Simulation summary

CoMoO(PO4) (No. 15) | HSE06 hybrid DFT | largest atomic moment 2.55 μB | magnetisation 0.00 T | lead of parallel spins over the best other order -50 meV per magnetic atom
Ba2Ca2Mn3O9 (Imm2) | r2SCAN meta-GGA | largest atomic moment 3.96 μB | magnetisation 0.00 T | lead of parallel spins over the best other order -139.9 meV per magnetic atom
CoNi2Cu (No. 123) | r2SCAN meta-GGA | largest atomic moment 2.03 μB | magnetisation 0.84 T | size of the spin polarisation at Fermi level 61 % | lead of parallel spins over the best other order 7 meV per magnetic atom
Y2Co2Al (No. 71) | r2SCAN meta-GGA | largest atomic moment 1.49 μB | magnetisation 0.28 T | size of the spin polarisation at Fermi level 19 % | lead of parallel spins over the best other order 3 meV per magnetic atom
CsKFe4O7 (No. 149) | r2SCAN meta-GGA | largest atomic moment 3.86 μB | magnetisation 0.00 T | lead of parallel spins over the best other order -372 meV per magnetic atom
Fe2O3 (No. 12) | r2SCANh | largest atomic moment 3.89 μB | magnetisation 0.00 T | lead of parallel spins over the best other order -282 meV per magnetic atom; vs measured: Fe2O3 (R-3c): ordered moment 4.22 μB (for Fe); Fe2O3 (spinel, Fd-3m): saturation magnetisation 0.524 T (cation-deficient spinel, varies with heat treatment and atmosphere)
KVO2 (No. 122) | DFT (PBEsol) | largest atomic moment 1.37 μB | magnetisation 0.38 T | size of the spin polarisation at Fermi level 99 % | lead of parallel spins over the best other order 51 meV per magnetic atom
Ca5Co3O8 (No. 22) | r2SCAN+U | largest atomic moment 2.63 μB | magnetisation 0.00 T | lead of parallel spins over the best other order -8 meV per magnetic atom
Sr2MnCrO6 (Cm) | r2SCAN+U | largest atomic moment 2.51 μB | magnetisation 0.00 T | lead of parallel spins over the best other order -47 meV per magnetic atom
CeCoAl4 (No. 51) | r2SCAN meta-GGA | largest atomic moment 0.91 μB | magnetisation 0.12 T | size of the spin polarisation at Fermi level 72 % | lead of parallel spins over the best other order 3 meV per magnetic atom
Sr2UF8 (I4/mmm) | r2SCAN+U (remark: the magnetic order is undecided) | largest atomic moment 1.72 μB | magnetisation 0.12 T | lead of parallel spins over the best other order 0.0 meV per magnetic atom
NiC6I2 (No. 166) | r2SCAN+rVV10 (remark: the magnetic order is undecided) | largest atomic moment 1.45 μB | magnetisation 0.15 T | size of the spin polarisation at Fermi level 85 % | lead of parallel spins over the best other order 0.0 meV per magnetic atom